DFT results

| Formula | Space group | Case | Method | Remark | Result | observed |
|---|---|---|---|---|---|---|
| rhombohedral GaLiMn2O6 | #146 | antiferromagnetic order between adjacent (0001) planes | PBEsol+SOC | - | maximum local spin moment 2.567 μB; largest single-atom μ_orb (magnitude) 0.021 μB | - |
| CaCe2O4 | Fd-3m | - | BEEF-vdW | - | maximum local spin moment 0.971 μB | - |
| trigonal Cl6CrRbV | #163 | biaxially strained by +0.5% in the (0001) plane | r²SCAN | - | maximum local spin moment 3.121 μB; strain energy 0.194 meV atom⁻¹; avg. in-plane stress (+ = tension) 0.275 GPa | - |
| monoclinic CrNi4Te6Zr | #6 | constrained to the ZrTiNi4Te6 lattice | HSE | doubtful | maximum local spin moment 3.448 μB | - |
| orthorhombic Hf2NbO8V | #35 | - | LDA+U | - | maximum local spin moment 1.825 μB | - |
| orthorhombic KTe6U2 | #71 | - | HSE | - | maximum local spin moment 2.048 μB | - |
| cubic Hg3MnSe4 | #215 | biaxially strained by +0.5% in the (111) plane | HSE | - | maximum local spin moment 4.444 μB | - |
| tetragonal Bi2ClO4Tm | #123 | - | LDA+U | - | maximum local spin moment 1.946 μB | - |
| EuNiCd4 | Cmcm | - | PBE+U | - | maximum local spin moment 6.750 μB | - |
| monoclinic Ba2MnO8P2 | #12 | biaxially strained by +0.8% in the (001) plane | GGA-PBEsol | - | maximum local spin moment 4.190 μB; strain energy 0.919 meV atom⁻¹; avg. in-plane stress (+ = tension) 1.127 GPa | - |
| wolframite NiO4W | - | at 2 GPa | GGA-PBEsol | - | maximum local spin moment 1.499 μB | NiO4W (P2/c): ordered moment 2.25 μB (for Ni, by neutron diffraction, on a single crystal) |
| orthorhombic MnO4Se | #63 | - | revTPSS | - | maximum local spin moment 4.463 μB | ordered moment 4.76 μB (α, NiSO4 type, for Mn, 5 K, neutron diffraction) |
| Sr3Ni2O5 | Immm | - | HSE | - | maximum local spin moment 0.001 μB | - |
| monoclinic GdO4V | #13 | constrained to the GdTaO4 lattice | HSE | - | maximum local spin moment 6.847 μB | - |
| orthorhombic Ca2MnO3 | #71 | - | r²SCAN | - | maximum local spin moment 4.481 μB; median optical transition energy 8.890 eV | - |
| Na2FeGeS4 | C2 | spins parallel | r²SCAN | - | maximum local spin moment 3.257 μB | - |